DFT results

At the r2SCAN+U level, V2Mo2O11 in Pmn21 shows a calculated Eg (direct) of 2.12 eV.
At the HSE level, terbium metaborate in Pbcn (remark: 4f levels left out) shows a calculated Eg (direct) of 7.28 eV.
According to HSE, YZr2Pt2AuSb4 in Cc has a calculated energy gap of 0.86 eV.
At the the Boltzmann equation for a metal (r2SCAN, scaled by Ziman's formula, with PBEsol's spin-orbit correction) level, LuPd2Ag2 in Cmmm (spin-orbit: if heavy) shows a Ziman resistivity ρe-ph at T = 77 K (r²SCAN plus SOC correction, if any) of 1.30 micro-ohm cm.
According to r2SCAN+rVV10, Cs2NaSn3Sb3 in P3m1 has a magnetic moment of 0.00 μB/atom.
According to HSE, magnesium tin nitride in Pna21 has a calculated energy gap of 2.32 eV. Measurements on MgSnN2 (alloy, Fm-3m) find a band gap of 2.3 eV.
At the rev-vdW-DF2 level, Sb2Se in P-3m1 shows a density of 6.15 g/cc, a signed distance to the hull of all other phases (positive above) of 5 meV per atom and a D(EF) of 0.06 per eV per atom.
At the r2SCAN+rVV10 level, the (11-2) surface of Rb2SnTe4 in P21/c (remark: perhaps lowered by a distortion) shows a surface energy of 0.23 J/m^2.